With r2SCAN, we obtain for TiCoPtGa (I-4m2, no. 119) (at 4 GPa) a V/N of 13.3 Å³ per atom. With BEEF-vdW, we obtain for Al2NP (R3m, no. 160) a V/N of 15.3 Å³ per atom. With rVV10, we obtain for TiAs2O6ClF (P3, no. 143) (remark: doubtful: it relaxed to a cell whose proportions differ from the given one's by over 8%) a V/N of 16.0 Å³ per atom. Calculations on Y3Zn2Al (P4/mmm, no. 123) with r²SCAN+SOC yield a V/N of 22.9 Å³ per atom. With HSE06, we obtain for TaTiSi (P-62m, no. 189) a V/N of 15.5 Å³ per atom. With MACE-MPA-0+D3(BJ) (machine-learned potential), we obtain for Te3SeO8 (Ama2, no. 40) a V/N of 16.2 Å³ per atom. As measured, Te3SeO8 (P-1) has a volume of 14.64 Å³/atom (diffraction). With r²SCAN+rVV10, we obtain for 2H delafossite YCuO2 (+0.5% biaxial strain in the (0001) plane) a V/N of 15.3 Å³ per atom. Calculations on Sr4Au6GaSi (Fmm2) with PBEsol yield a V/N of 24.1 Å³ per atom. With r2SCAN, we obtain for CdGaSn2 (P4/mmm) a V/N of 23.8 Å³ per atom. With HISS, we obtain for Ba2LaRuO6 (R-3, no. 148) (+1.5% biaxial strain in the (0001) plane) (remark: not the ground state) a V/N of 15.6 Å³ per atom. Measurements on unstrained Ba2LaRuO6 (P-1) find a volume of 15.59 Å³/atom (diffraction). Calculations on rock salt HfN (+1.6% uniaxial strain along [111]) with HSE06 yield a V/N of 11.6 Å³ per atom. Measurements on unstrained HfN (Fm-3m) find a volume of 11.53 Å³/atom (diffraction). Calculations on AuPd3In2 (Amm2, no. 38) with N12 yield a V/N of 16.9 Å³ per atom.